Calculated properties

At the LDA level, AlPtNiTi in F4̄3m (remark: doubtful: it includes the strain energy of another functional's geometry) shows an enthalpy of formation of -0.8 eV per atom.
At the r2SCAN+D4 level, Li2O in Pnma (-0.5% uniaxial strain along [010]) shows a softest optical mode frequency at q = 0 (negative if unstable) of 162.4 cm⁻¹, a mean high-frequency relative permittivity of 2.865 and a n_avg (long-wavelength limit, mean over directions) of 1.692. Experiment gives unstrained Li2O (Fm-3m) an electronic permittivity of 2.68 (infrared reflectivity). Experiment gives unstrained Li2O (antifluorite (C1), Fm-3m) a refractive index of 1.644 (at 589 nm).
At the DD-r2SCANH level, KCaAs in P4/nmm shows a calculated electronic band gap of 2.6 eV.
According to r2SCAN, Ag4TiTe3S in Cm has an enthalpy of formation of -0.4 eV per atom.
At the PBEsol level, CdNa₃F₆ in R3 shows a calculated electronic band gap of 0.0 eV.
According to WC, Al₂ZnGeN₄ in I4̄2m has an atomic volume of 11 Å3/atom.
At the r2SCAN level, LaSb₂B₂N in I4/mmm shows a crystallographic density Dx of 6.206 g/cc, a mean nearest-neighbor separation of 2.078 Å, a lattice parameter along the a axis of 5.012 Å, a lattice parameter c of 8.905 Å and an avg. NN distance at the Sb site (4 neighbors) of 2.654 Å.
At the AFQMC level, Al₂S₂ClBr in Cm shows a cohesive energy of 4.080 eV per atom.
At the PBEsol level, AuPt₆Sb in Fm3̄m (remark: without LO-TO splitting) shows a highest optical phonon frequency at Γ of 182 cm⁻¹.
At the PET-OMAD-S (machine-learned potential) level, MoW₂Ta₂ in I4mm (remark: without LO-TO splitting) shows a highest optical phonon frequency at Γ of 236 cm⁻¹.
According to PBEsol, Li6OTe2 in Fm-3m has an average electron effective mass of 0.30 m₀.
At the optB86b-vdW level, Cd₅S₂SeTe₂ in R3m (remark: doubtful: it includes the strain energy of another functional's geometry) shows an enthalpy of formation of -0.5 eV per atom.
According to r2SCAN, InGaScP3 in P63mc (on the lattice of InGaAlP3) (remark: without LO-TO splitting) has a highest optical phonon frequency at Γ of 429 cm⁻¹.
According to r2SCAN, Ti2CB in P-3m1 has an ab-plane electron-phonon resistivity at 300 K of 10.74 μΩ·cm, a phonon-limited resistivity along the c axis at 300 K of 30.51 μΩ·cm, an EPC constant λ of 0.312 and an electronic mean free path at T = 300 K of 10.89 nm.
According to r2SCAN, CuY₂Mg in P4/mmm (constrained to the MgY₂Ag lattice) has an electronic density of states near the Fermi level (within about 0.2 eV) of 0.895 states/eV per atom, a mean magnitude of the group velocity on the Fermi surface of 3.439 10⁵ m/s, an isotropically averaged Drude plasma energy of 3.801 eV, an in-plane Drude plasma frequency of 4.033 eV, a ħω_p,c of 3.288 eV and a directionally averaged resistivity–mean free path product of 13.90 10⁻¹⁶ Ω m².
According to HSE06, Mo6GeSi in Pm-3 (remark: without LO-TO splitting) has a highest optical phonon frequency at Γ of 329 cm⁻¹.
According to r2SCAN, GaIn₃Cd₂O₈ in R3̄m has a softest optical mode frequency at q = 0 (negative if unstable) of 89.67 cm⁻¹, a lattice thermal conductivity (κxx + κyy + κzz)/3 at 300 K of 12.72 W m-1 K-1, a lattice thermal conductivity perpendicular to the c axis at 300 K of 13.01 W m-1 K-1, a c-axis lattice thermal conductivity at 300 K of 12.13 W m-1 K-1 and an average lattice thermal conductivity of the isotopically pure crystal at 300 K of 12.83 W m-1 K-1.
According to PET-OMat-S (machine-learned potential), Al₃NiW₂ in R3̄m has an atomic volume of 14 Å3/atom.
According to AM05, InZn₂AgSr in Imm2 has an atomic volume of 22 Å3/atom.
At the PBEsol level, Mn₃ScHf₂Ge₃ in Amm2 shows a total magnetic moment per atom of 0.7 μB/atom.
According to HSE06, Sr₂SSe in P4/mmm (-2.25% (110) biaxial strain, out-of-plane dimension fixed) has a calculated smallest direct gap of 3.139 eV.
According to PBEsol, GaAlIn₄As₄Sb₂ in P1 has an enthalpy of formation of -0.2 eV per atom.
At the HSE06 level, VTe₂ (vanadium(IV) telluride) in R3m (constrained to the TaTe₂ lattice) shows a total magnetic moment per atom of 0.3 μB/atom.
According to r2SCAN+D3(BJ), La₂Mg in Cmcm (+1% equibiaxial strain in (001)) has an electronic density of states near the Fermi level (within about 0.2 eV) of 1.109 states/eV per atom.